Calculated properties

At the MACE-MPA-0 (machine-learned potential) level, Li$_2$NbAsO$_6$ in R3 shows a minimum optical phonon frequency ω$_{min}$ at the Γ point (imaginary modes negative) of 128.0 1/cm. According to DFT-PBE, SiO2 in P6222 (+3% biaxial strain in the (10-10) plane, other dimensions held) has a calculated E$_g$^dir of 5.307 eV. When unstrained SiO2 (P42/mnm) is measured, the optical gap is 8.75 eV (single crystal, 290 K, optical absorption threshold). According to SevenNet-l3i5 (machine-learned potential), 4H-ZnS in P6$_3$mc has a total-energy difference E − E_R3m of 0.90 meV per atom. According to LAK, Mg2SiGeO6 in R3 (remark: doubtful: it includes the strain energy of another functional's geometry) has a formation enthalpy of -2.7 eV/atom. According to PW91, ZrNi2 in Fd-3m has an atomic volume of 14 Å³/atom. In experiments on it, the volume is 13.84 Å³/atom (diffraction). According to DFT-PBE, Pb2ZrTiO6 in P4mm (+2% uniaxial strain along [100], other dimensions held) has a mean nearest-neighbour distance of 2.072 angstrom, a minimum first-shell distance around Zr of 1.942 angstrom and a d$_{max}$ from Zr to its first coordination shell of 2.108 angstrom. At the DFT (LDA) level, ReVS2Te2 in P-6m2 (under 1 GPa pressure) shows a calculated bandgap energy of 0.0 eV. According to DFT-PBE, rubidium zirconium iron arsenide (RbZrFeAs$_2$) in I-4m2 (AFM stacking of FM (001) layers) has a calculated bandgap energy of 0.0 eV. At the r2SCAN+rVV10 level, rhenium telluride (ReTe$_2$) in R3m (pressurized to 1.5 GPa) shows a density of states at the Fermi level of 0.736 states/eV per atom and a mean magnitude of the group velocity on the Fermi surface of 2.728 10⁵ m/s. At the DFT-r2SCAN level, Al3As2Sb in P3m1 (remark: doubtful) shows a static k value of 11. At the r2SCAN+rVV10 level, ordered InSe$_{0.5}$S$_{0.5}$ in P-6m2 shows a m$_e$* of 0.15 mₑ. According to SevenNet-l3i5 (machine-learned potential), nickel silicide (NiSi$_2$) in I4/mmm (remark: doubtful: it relaxed to a cell whose proportions differ from the given one's by over 8%) has a compression modulus of 176 GPa. According to DFT-PBE, copper tin phosphide (CuSn$_4$P$_3$) in P-6m2 (pressurized to 1 GPa) has a density of states within about 0.2 eV of the Fermi energy of 0.454 states/eV per atom. According to DFT (LDA), beta-Zn$_2$P$_2$O$_7$ in C2/m has a m$_e$* of 0.41 mₑ. According to DFT-r2SCAN, barium lead tin oxide (Ba$_2$PbSnO$_6$) in I4/m (pressurized to 6 GPa) has a lattice constant a of 5.854 angstrom, a cell length c of 8.395 angstrom, a mass per unit volume of 8.040 g/cm³, a mean nearest-neighbour distance of 2.196 angstrom and an average nearest-neighbor distance at the 8-coordinate Ba site of 2.842 angstrom. According to PBE+U, lithium manganese oxide (LiMn$_8$O$_{13}$) in R-3 has a maximum atom-resolved spin moment of 4.030 Bohr magnetons. At the PET-MAD-S 1.6 (machine-learned potential) level, Rb$_2$K$_2$Se$_3$S$_3$ in Cm (remark: without LO-TO splitting) shows a highest phonon wavenumber at q = 0 (without LO–TO splitting) of 440 1/cm. At the DFT-PBEsol level, CsGeBrI$_2$ in Pm (lattice fixed to that of CsGeClI$_2$) shows a mean nearest-neighbour distance of 2.971 angstrom and a mean first-shell distance ⟨R⟩ for the Br site of 2.573 angstrom. According to DFT-PBEsol, calcium osmium sulfide (CaOsS$_3$) in Pm-3m has a total magnetic moment per atom of 0.3 μB/atom. At the r2SCAN+D3(BJ) level, Hf$_2$ZrS$_5$Se in P3m1 ((0001) plane strained biaxially by +1.5%) shows a m$_e$* of 0.80 mₑ. According to DFT-PBEsol, Y5AlAs6 in P-6m2 has an atomic volume of 28 Å³/atom. At the DFT (LDA) level, In$_3$Ga$_3$S$_2$Se$_4$ in Cm shows a calculated bandgap energy of 0.6 eV. At the DFT-PBE level, tin silicide (SnSi$_5$) in P3m1 (remark: without LO-TO splitting) shows a highest phonon wavenumber at q = 0 (without LO–TO splitting) of 483 1/cm. At the DFT-PBEsol level, SnGe$_3$Si$_2$N$_8$ in Pm (shear strain of +6.75% between the [001] and [010] directions) shows a calculated bandgap energy of 2.2 eV.